Computed values

formula; space group; system; method; remark; result; measured
Sn4GeSeTe4; Cm, #8; neutral antisite Se on the Sn sublattice (site 3 of 4), relative to the pure elements, supercell of 30 atoms; PET-MAD-S 1.6 (machine-learned potential); doubtful; defect formation energy 1.24 eV; -
WMo; Cmmm, #65; -; DFT (PBE); -; volume 16.0 Å³ per atom; -
K3BrI2; P-3m1; (10-10) surface, 4.3 Å film; PET-OMat-S (machine-learned potential); -; surface energy 0.19 J/m²; -
TiV2Fe3; P-3m1, #164; -; DFT (PBEsol); -; "density of states within about 0.4 eV of the Fermi level 1.062 states/eV per atom; spin polarisation near the Fermi level 45.59 %; largest spin moment on one atom 0.828 μB; Drude plasma energy (mean over directions) 4.376 eV; Drude plasma energy (in the basal plane) 4.264 eV; Drude plasma energy (along c) 4.591 eV"; -
Ge6Si; C2/m, #12; (100) slab, hydrogen-terminated film, 16.3 Å thick; r²SCAN+rVV10; doubtful: it includes the strain energy of another functional's geometry; surface energy relative to the bulk and H2 molecules 0.512 J/m²; -
GaIn2NAs2; I-4m2, #119; (100) slab, t_film = 6.0 Å; PBE+D3(BJ); -; work function 4.45 eV; -
ZrHf2GeO8; Pmm2, #25; -; PBE+U; -; computed band gap 3.90 eV; -
AlBN2; Cm, #8; (010) slab, t_film = 4.1 Å; DFT (PBEsol); -; computed band gap 1.27 eV; -
HfTiSi4; Amm2; (010) surface, 3.6 Å film; DFT (r2SCAN); -; density of states within about 0.2 eV of the Fermi level 0.754 states/eV per atom; -
ZnCd3O4; P-43m, #215; -; DFT (LDA); -; energy of formation -1.31 eV per atom; -
MgZnF4; Cmmm; (100) surface, 6.7 Å film; DFT (PBE); -; "mean distance to the nearest neighbour 1.977 Å; distance between the film's outermost nuclei 6.178 Å; shortest distance between two atoms 1.909 Å"; -
CrTiZrN3; Imm2, #44; -; MACE-MPA-0 (machine-learned potential); -; volume 10.2 Å³ per atom; -
hexagonal palladium silicide; -; (10-10) slab, t_film = 22.6 Å; DFT (PBE); -; surface energy 1.40 J/m²; -
Ga5P3AsSb; Cm, #8; neutral Ga-site vacancy (site 5 of 5), 30-atom host supercell; DFT (LDA); doubtful; "net spin moment of the cell 0.000 μB; largest spin moment on one atom 0.000 μB"; -
PtInAl; I-4m2, #119; Ag on the Pt site, biaxial ε_∥ = +3.6% on (001), 25% Ag; SCAN; -; density of states within about 0.4 eV of the Fermi level 0.350 states/eV per atom; -
RuNiAl6; P-6m2, #187; (11-20) slab, t_film = 6.3 Å; PET-OMat-S (machine-learned potential); -; surface energy 1.25 J/m²; -
c-silicon; -; -; revTPSS; -; computed band gap 0.56 eV; band gap 1.12 eV (cubic, 298 K)
In3P2Sb; Imm2; (010) surface, 19.3 Å film; PBEsol+D3(BJ); -; computed band gap 0.46 eV; -
GaAlS3; C2/m, #12; -; PW91; -; computed smallest direct gap 0.815 eV; -
SnSi3H; -; sheet; DFT (PBEsol); -; "lattice constant a 6.932 Å; lattice constant b 8.082 Å; height between the outermost atoms 14.37 Å"; -
MgZnO2; C2/m; Ag substituting for Zn (site 2 of 2), 1 in 9; DFT (LDA); -; "net spin moment of the cell 1 μB; largest spin moment on one atom 0.359 μB"; -
NaAlSi; -; (100) film, about 8 Å thick; DFT (r2SCAN); -; ionization potential 3.38 eV; -
rock-salt ZnO; Fm-3m; -; PBE0@PBE; -; computed band gap 3.19 eV; ZnO (wurtzite, P63mc): band gap 3.35 eV (300 K, direct)
B2 PdCu; Pm-3m, #221; -; PET-MAD-S 1.6 (machine-learned potential); -; energy of formation -0.13 eV per atom; formation enthalpy -25.3 kJ/mol
TaMoSe4; P-6m2, #187; S on the Se site (next to 3 Mo), on 1 of 16 sublattice sites; DFT (PBEsol); doubtful: it includes the strain energy of another functional's geometry; substitution energy -0.30 eV; -
ferroelectric orthorhombic zirconium oxide; -; (100) slab, t_film = 10.6 Å; HSE06@PBE; -; electron affinity 2.65 eV; ZrO2 (phase not stated): electron affinity 2.5 eV
Ga4Al3BN4As4; P3m1; -; PET-OMat-S (machine-learned potential); -; volume 16.1 Å³ per atom; -
SnPtSe4; P21/m, #11; -; GLLB-SC; -; computed band gap 0.43 eV; -
InGaAl2PAs3; Amm2, #38; -; DFT (PBEsol); -; "lattice constant a 4.047 Å; lattice constant b 8.116 Å; lattice constant c 11.41 Å"; -
LiAgCl2; P4/mmm, #123; (110) slab, t_film = 10.7 Å; DFT (PBEsol); -; ionization potential 5.08 eV; -
tantalum(V) oxide (Ta2O5); Cmmm, #65; (010) slab, t_film = 19.7 Å; RPBE; -; surface energy 0.48 J/m²; -
AgCoAl; I4mm, #107; (100) slab, t_film = 7.2 Å; RPBE; -; work function 3.90 eV; -